Task: estimate the PET-OMAD-S (machine-learned potential) result for Pt9Cd2In in P-3m1.
Answer: B0 196 GPa

Q: What does SCAN give for CMo2Sn in #187?
A: The heat of formation is 0.24 eV per atom.

Q: What does evGW@r2SCAN give for Cu2I4Zn in #121?
A: The computed bandgap energy is 3.47 eV.
In experiments on Cu2I4Zn (I-42m), the band gap is 3.1 eV (film, optical absorption).

Q: What does rVV10 give for WMo2S4Te2 in Cm (+2% uniaxial strain along [010])?
A: The lowest zone-centre optic mode frequency (negative when imaginary) is 84.17 cm^-1.

Task: estimate the r2SCAN+rVV10 result for As3Ga3InSb in #6.
Answer: heat of formation -0.29 eV per atom

Task: estimate the HISS result for GaN5Y4 in #12.
Answer: cell volume per atom 13.5 Å^3/atom

Task: estimate the HSE06 result for GaGeTaZn in #119 (remark: without LO-TO splitting).
Answer: top zone-centre optical mode 226 cm^-1

Q: What does PET-OMat-S (machine-learned potential) give for BaS4Tl2 in #66?
A: The heat of formation is -0.72 eV per atom.

Task: estimate the LDA result for TiP in Fm-3m (on the lattice of AlP) (remark: without LO-TO splitting).
Answer: top zone-centre optical mode 325 cm^-1

Task: estimate the r2SCAN result for As5Mn2P3 in #1.
Answer: computed bandgap energy 0.29 eV

Q: What does r2SCAN+D3(BJ) give for AlTe in #12?
A: The density ρ is 4.076 g/cm3, the mean nearest-neighbour distance is 2.604 angstrom, the a-axis length is 18.00 angstrom, the unit cell dimension b is 4.093 angstrom, the c-axis length is 10.71 angstrom and the conventional unit-cell parameter β is 106.7 deg.

Task: estimate the r2SCAN result for wurtzite CdS in P63mc (-1% uniaxial strain along [11-20]).
Answer: mean transverse strain ε_trans 0.362 %

Task: estimate the PET-OMAD-S (machine-learned potential) result for CsIO3 in #160.
Answer: cell volume per atom 19.5 Å^3/atom
When it is measured, the volume is 20.37 Å³/atom (296 K, diffraction).

Q: What does PBEsol give for Au5Sn in C2/m?
A: The heat of formation is -0.04 eV per atom.
Experimentally, Au5Sn (ζ′, hcp, R32) has a formation enthalpy of -34.8 kJ/mol, or -0.0601 eV/atom.

Task: estimate the r2SCAN result for S4Se3Zn7 in #160.
Answer: average electron effective mass 0.17 m0

Q: What does HSE12 give for CdClTl in #129?
A: The cell volume per atom is 31.3 Å^3/atom.

Q: What does MACE-MPA-0 (machine-learned potential) give for C2Nb3Se4Ta in #8 (remark: doubtful: it includes the strain energy of another functional's geometry)?
A: The E_mix (ref. Nb2CSe2 and Ta2CSe2, both R-3m) is -4.032 meV atom⁻¹.

Q: What does PBEsol give for CdHgTe2 in #122?
A: The cell volume per atom is 34.4 Å^3/atom.

Q: What does HISS give for Li3Co4Ni2Ge3 in Imm2?
A: The cell volume per atom is 10.4 Å^3/atom.

Task: estimate the vdW-DF3-opt1 result for CaCd3O4 in Pm-3m.
Answer: near-Fermi-level density of states (DOS, window half-width ≈ 0.4 eV) 0.177 states/eV per atom and E_mix (ref. CaO and CdO, both Fm-3m) -15.5 meV atom⁻¹

Task: estimate the PET-MAD-S 1.6+D3(BJ) (machine-learned potential) result for In3Al2P5 in Imm2.
Answer: heat of formation -0.49 eV per atom

Task: estimate the r2SCAN result for MgPt2Sc3 in #123.
Answer: cell volume per atom 19.2 Å^3/atom

Q: What does r2SCAN+D3(BJ)-ATM give for YInO3 in Pnma (+1.5% biaxial strain in the (001) plane)?
A: The computed bandgap energy is 3.35 eV.
In the lab, unstrained YInO3 (P63cm) shows a band gap of 3.8 eV (powder, diffuse reflectance edge).

Q: What does PET-OMAD-S+D3(BJ) (machine-learned potential) give for HfZrPtS6 in P3m1 (remark: without LO-TO splitting)?
A: The top zone-centre optical mode is 360 cm^-1.